Calculated properties

Formula, Symmetry, System, Functional, Remark, Result, experiment
CsPSSe2, #71, -, GGA-PBEsol, -, elastic Debye temperature θ_D 120.5 K, -
Mo3VSe7Te, #8, "two-dimensional (2D) nanosheet, 1 ML", HSEsol, -, density of electronic states g(E) within roughly 0.2 eV on either side of the Fermi level 0.413 states/eV per atom, -
ordered InP0.4As0.6, #5, -, HISS, -, calculated smallest valence-to-conduction band gap at the same k-point 1.081 eV, "InP0.4As0.6 (alloy, F-43m): band gap 0.79 eV (film, 77 K, photoluminescence)"
PdCuZnAl, #99, "point defect Al(Pd)^{×}, supercell of 32 atoms", r²SCAN, -, density of electronic states g(E) within roughly 0.4 eV on either side of the Fermi level 0.258 states/eV per atom, -
MgZn2-type BaMg2, -, "point defect Sr(Ba), 1-in-12 replacement", mBEEF, doubtful: it includes the strain energy of another functional's geometry, substitution energy 0.03 eV, -
Ti4CuGa5, #83, "(101)-oriented surface, slab thickness = 13.1 Å", HSE, -, work function φ 3.77 eV, -
LiZrNiIn, #216, -, HSE, -, calculated largest energy gap near the Fermi level 0.832 eV; calculated gap between the highest occupied and lowest unoccupied levels 0.832 eV, -
Hf2Si, #189, "(10-10)-oriented surface, slab thickness = 6.3 Å", GGA-PBEsol, -, density of electronic states g(E) within roughly 0.2 eV on either side of the Fermi level 1.325 states/eV per atom, -
Hf2Pd3Ag, #99, "(110)-oriented surface, slab thickness = 4.8 Å", HSE, -, density of electronic states g(E) within roughly 0.2 eV on either side of the Fermi level 0.381 states/eV per atom, -
Hf2PdSi2, #12, "point defect As(Si) (next to 5 Hf, 3 Pd and 1 Si), 1-in-12 replacement", BEEF-vdW, -, density of electronic states g(E) within roughly 0.4 eV on either side of the Fermi level 0.426 states/eV per atom, -
Ba6Sr8Ni, #148, -, MACE-MPA-0 (machine-learned potential), -, volume per atom 54.5 Å3/atom, -
SrNbNO2, #46, "point defect As(N), 1-in-6 replacement", HSE, -, calculated largest energy gap near the Fermi level 1.405 eV; calculated gap between the highest occupied and lowest unoccupied levels 1.405 eV, "undoped SrNbNO2 (perovskite): optical gap 1.8 eV (powder, approximate value)"
SnBi2Sb, #12, -, optPBE-vdW, -, density of electronic states g(E) within roughly 0.4 eV on either side of the Fermi level 0.582 states/eV per atom, -
TaPd, #129, "(100)-oriented surface, slab thickness = 8.2 Å", GGA-PBEsol, -, work function φ 4.17 eV, -
Ba2SrS3, #71, "(100)-oriented surface, slab thickness = 11.0 Å", HSEsol+SOC, -, calculated bandgap 2.61 eV, -
Ti3V3Pt2, #155, -, GGA-PBEsol, -, volume per atom 14.4 Å3/atom, -
BaMgPdAl, #160, -, r2SCAN+SOC, -, formation energy per atom -0.44 eV per atom, -
HfIr6Si4, #187, "point defect v(Si)^{×} (6-fold site), supercell of 33 atoms", r2SCAN+SOC, -, density of electronic states g(E) within roughly 0.4 eV on either side of the Fermi level 0.361 states/eV per atom, -
Sc4Zr, #87, "(110)-oriented surface, slab thickness = 5.1 Å", HSE, doubtful: it includes the strain energy of another functional's geometry, surface energy 1.38 J m⁻², -
ZnTe, #181, "point defect Ta(Zn), 1-in-12 replacement", DD-r2SCANH, -, calculated largest energy gap near the Fermi level 0.709 eV; calculated gap between the highest occupied and lowest unoccupied levels 0.709 eV; net spin magnetisation per cell 3 μB; largest local spin magnetic moment μ_spin 1.841 μB, "undoped ZnTe (cubic, F-43m): band gap 2.2 eV (298 K)"
CsBa2Nb3O10, #123, "point defect v(Ba)^{×}, supercell of 32 atoms", r²SCAN, -, average outward breathing displacement of the defect's nearest neighbours -0.009 Å; displacement d_max of the most displaced host atom 0.177 Å, -
cubic BaF2, Fm-3m, "(110) surface, 6.5 Å film", HISS+SOC, -, calculated smallest valence-to-conduction band gap at the same k-point 7.901 eV, bulk BaF2 (Fm-3m): smallest direct gap 11.0 eV (far-UV reflectance)
BeHg2Te3, #156, "point defect v(Te)^{×} (site 6 of 6), supercell of 36 atoms", GGA-PBEsol, doubtful, net spin magnetisation per cell 0.115 μB; largest local spin magnetic moment μ_spin 0.020 μB, -
Si7C, I-42m, -, r²SCAN, -, cell length a 5.177 Å; c-axis lattice parameter 10.25 Å; density ρ 2.522 g/cm^3; mean nearest-neighbour (NN) spacing 2.097 Å; shortest interatomic contact 1.947 Å, -
Mg5Ga2, #15, -, r²SCAN, -, calculated bandgap 0.00 eV, -
Ge7SSe2Te4, #8, "point defect Bi(Te) (site 2 of 4), 1-in-12 replacement", HSE, doubtful: it includes the strain energy of another functional's geometry, substitution energy 1.18 eV, -
Sr2Au4AgZn3, #21, "point defect Co(Zn) (5-fold site), 1-in-9 replacement", DFT-LDA, -, density of electronic states g(E) within roughly 0.4 eV on either side of the Fermi level 0.479 states/eV per atom; spin polarization around the Fermi energy -20.37 %; net spin magnetisation per cell 1.444 μB; largest local spin magnetic moment μ_spin 1.475 μB, -
MoCo2Al, #123, "(110)-oriented surface, slab thickness = 5.7 Å", MS1, doubtful: it includes the strain energy of another functional's geometry, surface energy 2.99 J m⁻², -
Sr3CaAl8, P3m1, -, r²SCAN, -, cell length a 5.822 Å; c-axis lattice parameter 9.422 Å, -
Au2Ag4In3Sn, #38, -, PET-OMat-S (machine-learned potential), doubtful: the cell and its end members may not have kept one structure, enthalpy of mixing ΔH_mix from the I4mm end members AuAg2In2 and AuAg2Sn2 14.26 meV atom⁻¹, -
Y2RuNi3P4, #115, "point defect P(i)^{×}, 30-atom supercell, referenced to the pure elements", HSE, doubtful: it includes the strain energy of another functional's geometry, formation energy E_f 2.90 eV, -
Sc5Ir4In, #123, "(110)-oriented surface, slab thickness = 4.4 Å", HSE, -, calculated bandgap 0.00 eV, -